| formula | space group | system | experiment | theory | remark | result |
|---|---|---|---|---|---|---|
| Ni4GeSi3 | Pm | (001) plane strained biaxially by -2% | - | PW91 | - | DOS near E_F (about ±0.2 eV) 0.299 states/eV per atom |
| MgZnO2 | P-4m2 | - | MgZnO2 (alloy, P63mc): band gap 4.5 eV (film) | GW (G₀W₀@PBEsol) | - | calculated energy gap 3.78 eV |
| EuZnS2 | R-3m | - | - | GGA-PBE | - | V/N 20.9 Å³/atom |
| Pd2InSb | P4/mmm | - | - | PET-OMat-S (machine-learned potential) | - | Hill-averaged shear modulus G_H 13.48 GPa; Young's modulus (Voigt–Reuss–Hill average) 38.76 GPa; elastic tensor component C11 129.9 GPa; elastic tensor component C12 87.16 GPa; elastic tensor component C13 97.24 GPa; elastic tensor component C33 114.8 GPa |
| Ca4NSbBr2 | I-4m2 | under 4 GPa pressure | - | GLLB-SC | doubtful | harmonic mean of the directional hole effective masses 0.907 m_e |
| Hf3Ru3BiAs2 | P3 | (0001) plane strained biaxially by +3% | - | GGA-PBEsol | - | unit-cell edge length a 6.918 Å; c-axis lattice parameter 3.802 Å; density 12.62 g cm⁻³; mean nearest-neighbour distance 2.625 Å; shortest bond length from As to its first coordination sphere 2.531 Å; maximum first-shell bond length around arsenic 2.761 Å |
| grattarolaite (Fe3PO7) | R3m | -1.2% biaxial strain in the (0001) plane | - | LDA+U | not the ground state; doubtful | harmonic mean of the directional hole effective masses 1.764 m_e |
| Sr3TlMnO6 | C2/c | - | - | PBE+U | - | V/N 14.8 Å³/atom |
| ZrTi2N3 | Immm | uniaxial [010] strain of -1% | - | PET-MAD-S 1.6 (machine-learned potential) | - | E_strain 1.777 meV atom⁻¹; stress along the uniaxial loading direction (positive for tension) -5.287 GPa |
| tetragonal NaNbO3 | P4/mbm | - | NaNbO3 (Pbcm): smallest direct gap 4.45 eV (295 K, spectroscopic ellipsometry) | HSE06@PBE | - | calculated minimum direct band gap 3.948 eV |
| Sr3VMnO8 | R3m | (0001) biaxial strain, ε_∥ = +3%, ε_⊥ = 0 | - | GGA-PBEsol | - | electron effective mass 1.88 m_e |
| Pb2SnNb3O9 | P4/mmm | - | - | MACE-MPA-0 (machine-learned potential) | - | Hill-averaged shear modulus G_H 47.73 GPa; Young's modulus (Voigt–Reuss–Hill average) 131.9 GPa; elastic tensor component C11 281.4 GPa; elastic tensor component C12 135.0 GPa; elastic tensor component C13 138.3 GPa; elastic tensor component C33 281.8 GPa |
| Nb3VO8 | Cmmm | - | - | r²SCAN | - | magnetization M 0.33 μB per atom |
| AuZn3 | Pm-3m | - | AuZn3 (Pm-3n): volume 15.43 Å³/atom (diffraction) | PET-OMAD-S (machine-learned potential) | - | V/N 14.5 Å³/atom |
| GaYSb2 | P3m1 | - | - | GGA-PBE | - | V/N 36.2 Å³/atom |
| Ca3CSe | Pm-3m | - | - | PBEsol+D3(BJ) | doubtful | longitudinal acoustic velocity (polycrystalline average) 5.829 km/s; polycrystalline transverse sound velocity 3.648 km/s; θ_D from elastic constants 424.7 K |
| WVS2Se2 | P-6m2 | uniaxial [1-100] strain of +2% | - | PBE+D3(BJ) | - | V/N 18.3 Å³/atom |
| PbZrS3 | P4mm | - | - | GW (G₀W₀@PBE) | - | calculated energy gap 1.67 eV |
| tetragonal perovskite BaTiO3 | - | (100) plane strained biaxially by -0.5% | unstrained BaTiO3 (P4mm): volume 12.81 Å³/atom (298 K, diffraction) | r²SCAN+SOC | - | V/N 12.9 Å³/atom |
| BSb | - | freestanding sheet, isotropic in-plane strain of +1.2% | - | GGA-PBE | - | mean nearest-neighbour distance 2.179 Å; thickness between the outermost atoms 0.000 Å; shortest bond length from B to its first coordination sphere 2.179 Å; maximum first-shell bond length around boron 2.179 Å |
| NaLaTi2O6 | I-42m | - | - | HSE | - | calculated minimum direct band gap 3.473 eV |
| RhAgCu | P3m1 | - | - | GGA-PBEsol | - | V/N 13.9 Å³/atom |
| Ba2YNi3O7 | Pmmm | - | - | PBE+U | - | unit-cell edge length a 3.865 Å; unit-cell parameter b 3.986 Å; c-axis lattice parameter 11.49 Å |
| Zr4TaC5 | I4/mmm | uniaxial [100] strain of -0.8% | - | GGA-PBEsol | - | V/N 12.3 Å³/atom |
| 1T-SnSe2 | P-3m1 | +1% uniaxial strain along [11-20] | - | PBE+D3(BJ) | - | mean transverse normal strain -0.293 % |
| Li5NCl2 | R-3m | uniaxial [1-100] strain of -1.5% | - | GGA-PBEsol | - | E_strain 0.759 meV atom⁻¹; stress along the uniaxial loading direction (positive for tension) -1.238 GPa |
| GaAl3As3Sb | Ima2 | - | - | GGA-PBE | - | electron effective mass 0.14 m_e |
| RuNiGe2 | P2_1 | (010) plane strained biaxially by -1.5% | - | GGA-PBE | - | unit-cell edge length a 4.685 Å; unit-cell parameter b 4.924 Å; c-axis lattice parameter 4.740 Å; density 9.265 g cm⁻³; mean nearest-neighbour distance 2.430 Å; shortest bond length from Ru to its first coordination sphere 2.444 Å |
| AgPb3 | Pm-3m | - | - | PET-MAD-S 1.6 (machine-learned potential) | - | heat of formation 0.10 eV/atom |
| zinc-blende CdTe | F-43m | - | band gap 1.47 eV (300 K) | GGA-PBEsol | - | calculated minimum direct band gap 0.624 eV |
| CoSn | P63/mmc | - | CoSn (P6/mmm): band gap 0 eV (metallic, no gap) | WC | - | calculated energy gap 0.00 eV |
| Sr2CoSi2O7 | P-421m | - | - | PBE+U | - | V/N 14.3 Å³/atom |